* rhodochrosite (manganese carbonate) in R-3c, No. 167: r2SCAN0 isotropic shear modulus 50.2 GPa, isotropic Young's modulus 132 GPa, isotropic Poisson's ratio 0.312, elastic constant C11 230 GPa, elastic constant C12 97.8 GPa, elastic constant C13 78.8 GPa [experimental value: C11 = 224 GPa (Brillouin scattering), C12 = 93 GPa (Brillouin scattering), C13 = 76 GPa (Brillouin scattering)]
* alpha-arsenic tritelluride: B3LYP (remark: it relaxed far from the starting structure) volume 62.8 Å³/atom [experimental value: volume = 28.25 Å³/atom (diffraction)]
* C14 ScFe2 in P63/mmc: AM05 volume 13.3 Å³/atom [experimental value: ScFe2 (Fd-3m): volume = 14.53 Å³/atom (diffraction)]
* orthorhombic arsenic(V) oxide: rev-vdW-DF2 lattice constant a 4.683 Å, lattice constant b 8.502 Å, lattice constant c 8.761 Å [experimental value: a = 4.626, b = 8.449, c = 8.646 Å (diffraction, on the paper's own axes)]